YRuSi2 (Cmcm), (150) surface
functional: r2SCAN meta-GGA
E_vac − E_F: 4.1 eV

orthorhombic scandium molybdate
functional: r2SCAN meta-GGA
bulk modulus K: 33 GPa

Sr2[B(OH)4](PO4) (I-4)
functional: derived from a search for surface states (r2SCAN)
surface-to-bulk band gap ratio (semilocal DFT): 84 %

rhombohedral Ba2Mg14Pt8Cu21 (No. 160)
functional: r2SCAN meta-GGA
mean atomic volume: 16 Å³ per atom

monoclinic CsGaTeS (No. 9)
functional: HSE06 hybrid DFT
calculated electronic band gap: 3.2 eV

GdBi11O12(SO3)6 (P1), (001) surface
functional: r2SCAN meta-GGA
remark: may be polar
E_surf: 0.5 J m⁻²

cubic CuBe (No. 221)
functional: r2SCAN meta-GGA
mean atomic volume: 10 Å³ per atom
expt.: volume 9.82 Å³/atom (diffraction)

rhombohedral NaLi2Sr8Cu2Si4Cl5 (No. 166)
functional: HSEsol
calculated smallest direct gap: 0.35 eV
D_calc: 3.43 g/cc
formation energy with respect to competing phases: -17 meV per atom

Ba3Pb6Te2Se7 (P-31m), (2-1-12) surface
functional: r2SCAN+rVV10
VBM depth below vacuum: 4.5 eV

monoclinic CoInTe2(201) slab (No. 5)
functional: r2SCAN meta-GGA
r2SCAN-calculated energy of nondissociative adsorption of CH4: -0.12 eV

RbSrCl3 (R-3)
functional: r2SCAN+rVV10
mean atomic volume: 35 Å³ per atom

tetragonal BaAg2SiTe4 (No. 121)
functional: r2SCAN meta-GGA
E_f: -0.6 eV/atom